r2SCAN+rVV10 predicts that cubic TiBe13 (Fm-3c) has a calculated band gap of 0.00 eV. r2SCAN linear response, mean field predicts that AuVF7 (P1) has a linear-response MFA antiferromagnetic transition temperature T_N of 299 K. HSE predicts that Ba2ZnBi2 (Ibam) has a calculated band gap of 0.55 eV. r2SCAN+U predicts that monoclinic NiReO4 (P21/c) has a current spin polarization along the optimal direction of 0.0 %, a maximum altermagnetic splitting ΔE_max of 0.00 eV, an average altermagnetic spin splitting of 0.000 eV and an energy by which the lowest altermagnetic ordering is favored over its best non-AM competitor of -6.9 meV per magnetic atom. r²SCAN gives trigonal CuTiSbTe2 (P-3m1) a calculated band gap of 0.00 eV. HSEsol gives Cs2AgSbCl6 double perovskite (Fm-3m) a calculated band gap of 2.05 eV. GGA-PBE gives CsLi3ICl3 (P-62c) a calculated density of 2.32 g/cm³, a formation energy ΔE_cp relative to the most competing phases of 52 meV/atom and an atomization energy per atom of 3.14 eV per atom. r2SCANh gives cubic RaTiO3 (Pm-3m) a calculated smallest direct band-gap energy E_g,dir of 2.83 eV, a calculated E_g^SOC of 2.60 eV, a calculated density of 8.12 g/cm³ and a formation energy ΔE_cp relative to the most competing phases of 31 meV/atom. r²SCAN gives rhombohedral Au2HgIn2Sn (R3m) a formation energy from the elements of -0.18 eV per atom. r2SCAN+U gives tetragonal Sr3CrO5 (P4/mmm) a calculated band gap of 0.70 eV. r²SCAN predicts that MnVO3 (Im-3) has a volume of 9.9 A^3/atom. r2SCAN+U predicts that triclinic Cr2VO6 (P-1) (remark: the magnetic order is undecided) has a largest atom-resolved magnetic moment of 2.34 Bohr magnetons, a volume magnetization μ_0M of 0.56 T and an energetic preference for ferromagnetism over the lowest-lying alternative ordering of 0.0 meV per magnetic atom. r²SCAN predicts that La2Ni2I (C2/m) (no spin) has a formation energy from the elements of -0.74 eV per atom. GGA-PBE predicts that monoclinic NaCuFeF6 (C2/c) has a volume of 12.6 A^3/atom. r2SCAN+rVV10 predicts that NaSn3SbTe5 (R3m) has a calculated density of 5.95 g/cm³, a formation energy ΔE_cp relative to the most competing phases of 2 meV/atom and an atomization energy per atom of 3.07 eV per atom. HSEsol predicts that tetragonal AgAlGeSe4 (I-4) has a calculated smallest direct band-gap energy E_g,dir of 2.48 eV and a calculated density of 5.07 g/cm³. r2SCAN+rVV10 gives tetragonal Sr3Cu2Sc2O5S2 (I4/mmm) a volume of 15.1 A^3/atom. Experiment gives it a volume of 15.42 Å³/atom (diffraction). GGA-PBE predicts that hexagonal Pd2Ga (P-62m) has a formation energy from the elements of -0.58 eV per atom. In experiments on Pd2Ga (Pnma), the formation enthalpy is -193.2 kJ/mol (powder, direct synthesis calorimetry). GGA-PBE gives rhombohedral VCO3 (R-3c) a calculated density of 3.74 g/cm³, a formation energy ΔE_cp relative to the most competing phases of 308 meV/atom and an atomization energy per atom of 6.04 eV per atom. HSE predicts that YBiUO6 (P3m1) has a calculated band gap of 3.00 eV. GGA-PBE gives trigonal BaCoIO6 (P312) a total magnetic moment per atom of 0.00 Bohr magnetons per atom. r²SCAN predicts that hexagonal Na3As (P63cm) has a calculated density of 2.42 g/cm³, a formation energy ΔE_cp relative to the most competing phases of -243 meV/atom and an atomization energy per atom of 2.08 eV per atom. Experimentally, Na3As (hexagonal, P63/mmc) has a density of 2.328 g/cm³. band alignment (HSE06, as a correction to r2SCAN) gives the (010) surface of monoclinic NaSbO2 (C2/c) (against: water) a HSE06 driving force for photocatalytic H₂ evolution at pH 7 of 1.35 eV, a VBM offset below the O₂/H₂O redox level at pH 7 (HSE06) of -0.22 eV and a limiting driving force for water splitting at pH 7 (HSE06) of -0.22 eV. r²SCAN gives orthorhombic CoNi2In3 (Cmmm) a formation energy from the elements of -0.10 eV per atom. GGA-PBE predicts that monoclinic BaMnFe2O6 (C2/m) has a formation energy from the elements of -1.71 eV per atom. r²SCAN gives CoGeAs (Pmn21) (remark: the magnetic order is undecided) a total magnetic moment per atom of 0.08 Bohr magnetons per atom. r2SCANh predicts that orthorhombic Ra2SiS4 (Pnma) has a calculated E_g^SOC of 4.30 eV. r2SCAN+rVV10 gives tetragonal Y3Bi4O8Cl5 (P4mm) a formation energy from the elements of -2.42 eV per atom. r²SCAN predicts that monoclinic KCuPdS3 (C2/m) has a volume of 27.2 A^3/atom. r²SCAN gives tetragonal Mn4FeCo2 (I4/mmm) a formation energy from the elements of -0.14 eV per atom. an optimally tuned hybrid (PBE-based) gives chalcopyrite CuAlS2 (I-42d) a SR exact-exchange weight from optimal tuning of 25.7 % and a position variance ⟨r²⟩ − ⟨r⟩² of the tuning Wannier function of 3.43 Å². r²SCAN gives tetragonal NaPtAs (I41md) a volume of 21.2 A^3/atom.